First-principles data

Calculations on monoclinic ZrHf₃N₂ (C2/m, No. 12) (species: N2) with r2SCAN yield a mean energy to give off all its N2 of 8.15 eV per molecule and a mass that it can give off as N2 of 4.3 %.
With r2SCAN+rVV10, we obtain for orthorhombic TiGe (Pnma, No. 62) a formation energy of -0.66 eV/atom.
Calculations on cubic CaTe (F4̄3m, No. 216) with HSE06 yield a volume of 44.7 Å³/atom. When CaTe (Fm-3m) is measured, the volume is 31.93 Å³/atom (diffraction).
With r2SCAN+U, we obtain for a (11̄2)-oriented surface of triclinic Mn₅Mg₄Te₃O₁₈ (P1̄, No. 2) a surface energy of 1.17 J/m2.
Calculations on a (001)-oriented surface of tetragonal Ti₄O₅ (I4/m, No. 87) with r2SCAN yield an adsorption energy of H by r2SCAN of -0.35 eV.
With r2SCAN, we obtain for rhombohedral MoBa₃N₃ (R3̄, No. 148) (remark: the magnetic order is undecided) a largest atomic moment of 0.03 μB, a magnetisation of 0.02 T and a size of the spin polarisation at Fermi level of 6 %.
With r2SCAN, we obtain for triclinic W₂Nb₃Ta₈ (P1̄, No. 2) a bulk modulus of 209 GPa.
With r2SCAN, we obtain for a (100)-oriented surface of rocksalt SrS (Fm3̄m, No. 225) an ionization potential of 4.76 eV.
With r2SCAN, we obtain for the (111) surface of La6CoPb2 (Fm-3m) (no spin) a surface energy of 0.63 J/m2.
Calculations on tetragonal HgPd₅Sb (P4/mmm, No. 123) with r2SCAN+rVV10 yield a magnetic moment of 0.00 μB/atom.
With an optimally tuned hybrid (PBE-based), we obtain for PbS (Cmcm) a tuned share of exact exchange at short range of 22.9 % and a spread of the Wannier function that it's tuned on of 4.05 Å².
With r2SCAN, we obtain for monoclinic Th₄Ce₃O₁₄ (C2/m, No. 12) a shear modulus of 85 GPa and a Young's modulus of 222 GPa.
Calculations on triclinic AlZn₃CuS₅ (P1, No. 1) with HSE06 yield a calculated band gap of 3.14 eV.
With r2SCAN, we obtain for tetragonal Sc₅Se₄S (I4/m, No. 87) a density of 4.78 g/cm³, an energy above competing phases of 36 meV/atom, a cohesive energy of 5.19 eV/atom and a states at Fermi level of 0.38 per eV per atom.
Calculations on orthorhombic Na₃YC₃O₉ (Ama2, No. 40) with HSE06 yield a calculated band gap with spin-orbit coupling of 6.97 eV.
With DD-RSH-CAM, we obtain for triclinic V₂Mg₂O₇ a calculated band gap of 6.12 eV.